First-principles data

compound  symmetry  system  method  theoretical Eg [eV]  experimental value
ordered WS₁.₅Se₀.₅  P3m1  -  LDA  0.7  -
NaCl-type lanthanum monosulfide  -  P = 1 GPa  WC  0.0  LaS (Fm-3m) at ambient pressure: band gap = 0 eV (a metal, no gap)
In₂GeS  R3m  -  GGA-PBE  0.0  -
Cu₂Al₂SbPCl₂  C2  +1.6% (100) biaxial strain  GGA-PBE  1.3  -
AgMg₂GaSe₄  Pmn2₁  +2.4% (010) biaxial strain  HSE06@PBE  2.3  -
zinc difluoride  Pnma  P = 2.5 GPa  PBE+D3  3.9  ZnF2 (P42/mnm) at ambient pressure: band gap = 7.0 eV
Pt2Mo-type VNi₂  -  -0.75% (010) biaxial strain  GGA-PBE  0.0  -
BaSn₂PAs  P4mm  lattice parameters set to BaZn₂PAs values  rev-vdW-DF2  0.0  -
ordered GeS₀.₅Se₀.₅  -  2D sheet  HSE  1.4  -
β-zinc diphosphate  C2/m  -  LAK  4.4  -
niobium diselenide  P6₃/mmc  lattice parameters set to NbS₂ values  PBE+D3(BJ)  0.0  unstrained NbSe2 (P-6m2): band gap = 0 eV (a metal, no gap)
BaCaOSe  P4/mmm  -  HSE06@PBE  3.3  -